Crystal, Space group, Case, Method, Remark, Result, measured
Hf3N2O3, Cmcm, -0.75% uniaxial strain along [100], DFT (PBEsol), -, electron band mass 0.86 m₀, -
orthorhombic NbYO4, "Cmmm, no. 65", -, DFT (PBE), -, volume 13.5 Å^3/atom, NbYO4 (C2/c): volume 12.22 Å³/atom (diffraction)
tetragonal ZnPdMn2, "P4/mmm, no. 123", -, PET-OMat-S (machine-learned potential), not the ground state; without LO-TO splitting, ω_max(Γ) 225 cm-1, -
CuPt-ordered InGaSb2, R3m, -, DFT (PBEsol), -, volume 31.6 Å^3/atom, -
monoclinic TiTa5C2N4, "Cm, no. 8", -, PET-OMat-S (machine-learned potential), without LO-TO splitting, ω_max(Γ) 759 cm-1, -
Hf3Zr3C2N2, Pm, -, DFT-LDA, -, lattice parameter a 5.617 Å; cell parameter along the b axis 3.233 Å; lattice parameter c 7.991 Å; calculated density 10.17 g/cm3; mean nearest-neighbour distance 2.230 Å; angle β between the conventional lattice vectors a and c 104.2 deg, -
body-centered cubic Mo, -, -, rSCAN, -, density of electronic states g(E) within roughly 0.2 eV on either side of the Fermi level 0.552 states/eV per atom; average vF 8.483 10⁵ m/s, -
trigonal Ni3Y2LuSb3, "P3m1, no. 156", under uniaxial strain of +2% in the [11-20] direction, r2SCAN meta-GGA, -, calculated band gap 0.26 eV, -
trigonal AlGaN2, "P3m1, no. 156", -, PBE+D3, -, volume 11.3 Å^3/atom, -
Ca2ZrTiO6, Fm-3m, -, TPSS, -, calculated minimum direct band gap 2.565 eV, -
WGe2, P6222, -, r2SCAN meta-GGA, -, density of electronic states g(E) within roughly 0.2 eV on either side of the Fermi level 0.244 states/eV per atom; isotropic shear modulus μ (Hill approximation) 109.0 GPa; VRH Young's modulus 274.2 GPa; C11 317.5 GPa; C12 83.28 GPa; C13 134.6 GPa, -
rhombohedral Sn2CGe, "R3m, no. 160", -, r2SCAN meta-GGA, -, density of electronic states g(E) within roughly 0.2 eV on either side of the Fermi level 0.161 states/eV per atom, -
ZrNiAl, P-62m, +2% biaxial strain in the (11-20) plane, DFT (PBE), doubtful, strain energy per atom 7.939 meV/atom, -
HfZr2SnO8, Pmm2, on the lattice of HfZr2TiO8, DFT (PBE), -, "mean nearest-neighbour distance 2.053 Å; ⟨dNN⟩ (Sn site, 4-fold coordination) 2.056 Å", -
HgZnSe2, P-3m1, -, PET-OMAD-S+D3(BJ) (machine-learned potential), without LO-TO splitting, ω_max(Γ) 201 cm-1, -
orthorhombic Ag5PS4Cl2, "Amm2, no. 38", -, PBE+D3, doubtful, hole effective mass (harmonic mean over directions) 0.903 m₀, -
trigonal SnSSe, "P-3m1, no. 164", "(0001) biaxial strain, ε∥ = -2.4%, ε⊥ = 0", PBE+D3(BJ), without LO-TO splitting, ω_max(Γ) 338 cm-1, -
trigonal InCu, "P-3m1, no. 164", -, DFT (PBE), -, volume 19.3 Å^3/atom, -
orthorhombic Al4NiTi, "Amm2, no. 38", +4.5% [100]/[001] shear strain, DFT (PBEsol), -, mean nearest-neighbour distance 2.554 Å; shortest Ti–neighbor distance in the first coordination shell 2.645 Å; longest Ti–neighbour distance in the first coordination sphere 2.959 Å, -
trigonal HgCdS2, "P3m1, no. 156", "50% unlike-species pairs, P3m1 ordering", HSE06 hybrid DFT, -, calculated band gap 1.24 eV, -
tetragonal GaCsF4, "I-4m2, no. 119", -, PET-MAD-S 1.6 (machine-learned potential), -, isotropic shear modulus μ (Hill approximation) 8.38 GPa; VRH Young's modulus 21.99 GPa; C11 36.11 GPa; C12 10.04 GPa; C13 14.94 GPa; C33 25.03 GPa, -
WSSe, -, "freestanding sheet, isotropic in-plane strain of +1.6%", r2SCAN meta-GGA, -, calculated band gap 1.40 eV, -
trigonal PbGe2SnTe5, "P3m1, no. 156", 1 GPa, WC, doubtful, density of electronic states g(E) within roughly 0.2 eV on either side of the Fermi level 0.493 states/eV per atom, -
CaZnO2, P-4m2, -0.75% biaxial strain in the (001) plane, MACE-MPA-0+D3(BJ) (machine-learned potential), -, min. optical phonon freq. at Γ (imag. as negative) 185.4 cm-1, -
trigonal Cu3MoTi2, "P3m1, no. 156", -, EAM (force field), doubtful: it relaxed to a cell whose proportions differ from the given one's by over 8%, bulk modulus 100 GPa, -
trigonal ScInCu2O4, "P-3m1, no. 164", -, rev-vdW-DF2+U, -, volume 13.4 Å^3/atom, -
cubic TiSiO4, "F-43m, no. 216", -, SevenNet-0+D3(BJ) (machine-learned potential), -, polycrystalline longitudinal elastic wave velocity vl 8.980 km/s; transverse acoustic velocity vT in polycrystalline form 3.573 km/s; ΘD (elastic) 438.6 K, -
tetragonal TiNiLa2O6, "P4/mmm, no. 123", -, CHGNet 0.3.0 (machine-learned potential), -, C44 28.59 GPa; Hill-averaged Poisson ratio 0.355; polycrystalline longitudinal elastic wave velocity vl 5.991 km/s; transverse acoustic velocity vT in polycrystalline form 2.838 km/s; ΘD (elastic) 412.9 K, -
monoclinic AlGaSb2, "Pm, no. 6", "ε = +1.6% along [010], all other strain components zero", DFT (PBEsol), -, mean nearest-neighbour distance 2.661 Å; shortest Ga–neighbor distance in the first coordination shell 2.651 Å; longest Ga–neighbour distance in the first coordination sphere 2.679 Å, -
cubic perovskite TiSrO3, -, -, DFT (PBEsol), -, ΔHf -3.27 eV per atom, "formation enthalpy -398.9 kcal/mol, or -3.46 eV/atom"
monoclinic Zr3WSi4, "Pm, no. 6", at the lattice parameters of WTi3Si4, DFT (PBE), -, density of electronic states g(E) within roughly 0.2 eV on either side of the Fermi level 0.464 states/eV per atom, -
alpha-SnCN2H5I3, "Amm2, no. 38", under uniaxial strain of +1.5% in the [010] direction, DFT-LDA, -, volume 19.5 Å^3/atom, "unstrained SnCN2H5I3 (Amm2): volume 21.13 Å³/atom (340 K, diffraction)"